DFT (r2SCAN) run on CaMn2As2 in P-3m1, +3% biaxial strain in the (0001) plane, other dimensions held (remark: not the ground state; without LO-TO splitting) finished: highest phonon wavenumber at q = 0 (without LO–TO splitting) = 205 cm-1
DFT-PBEsol run on tetragonal Hf2Zr2CN3 in P4/mmm (remark: without LO-TO splitting) finished: highest phonon wavenumber at q = 0 (without LO–TO splitting) = 573 cm-1
DFT (r2SCAN) run on NaAlH4 in Cmcm (remark: without LO-TO splitting) finished: highest phonon wavenumber at q = 0 (without LO–TO splitting) = 1873 cm-1 [measured: NaAlH4 (I41/a): highest zone-centre phonon = 1762 cm⁻¹ (Raman)]
DFT (r2SCAN) run on monoclinic TiSe2 in P2_1/c (remark: without LO-TO splitting) finished: highest phonon wavenumber at q = 0 (without LO–TO splitting) = 282 cm-1
DFT-PBEsol run on NbWB2 in Pmc21 (remark: without LO-TO splitting) finished: highest phonon wavenumber at q = 0 (without LO–TO splitting) = 650 cm-1
hybrid DFT (HSE06) run on K2InH5 in P4/mmm (remark: without LO-TO splitting) finished: highest phonon wavenumber at q = 0 (without LO–TO splitting) = 1401 cm-1
PET-MAD-S 1.6 (machine-learned potential) run on orthorhombic Be2Cd3SSe4 in Imm2 (remark: without LO-TO splitting) finished: highest phonon wavenumber at q = 0 (without LO–TO splitting) = 503 cm-1
DFT-PBEsol run on tetragonal GeMoCSn in P-4m2 (remark: without LO-TO splitting) finished: highest phonon wavenumber at q = 0 (without LO–TO splitting) = 612 cm-1
GAM run on tetragonal Li2TlSbO4 in I-42m, constrained to the Li2TlAsO4 lattice (remark: without LO-TO splitting) finished: highest phonon wavenumber at q = 0 (without LO–TO splitting) = 714 cm-1
SOGGA run on tetragonal MgZn2S2Se in I-4m2 (remark: without LO-TO splitting) finished: highest phonon wavenumber at q = 0 (without LO–TO splitting) = 366 cm-1
DFT-PBEsol run on cubic YGdAl4 in F-43m (remark: without LO-TO splitting) finished: highest phonon wavenumber at q = 0 (without LO–TO splitting) = 394 cm-1
DFT-PBEsol run on K2NiF4-type Rb2MnF4 (remark: not the ground state; without LO-TO splitting) finished: highest phonon wavenumber at q = 0 (without LO–TO splitting) = 351 cm-1
DFT (r2SCAN) run on trigonal Sn2GeSi9 in P3m1, under uniaxial strain of +2.4% in the [0001] direction, other dimensions fixed (remark: without LO-TO splitting) finished: highest phonon wavenumber at q = 0 (without LO–TO splitting) = 465 cm-1
DFT-PBEsol run on tetragonal Ga2Te5 in I4/m, +1.2% equibiaxial strain in (001) (remark: without LO-TO splitting) finished: highest phonon wavenumber at q = 0 (without LO–TO splitting) = 231 cm-1
DFT-PBEsol run on Zn3STe2 in P-3m1 (remark: without LO-TO splitting) finished: highest phonon wavenumber at q = 0 (without LO–TO splitting) = 198 cm-1
PET-MAD-S 1.6 (machine-learned potential) run on rhombohedral BaZn3Si in R3m (remark: without LO-TO splitting) finished: highest phonon wavenumber at q = 0 (without LO–TO splitting) = 250 cm-1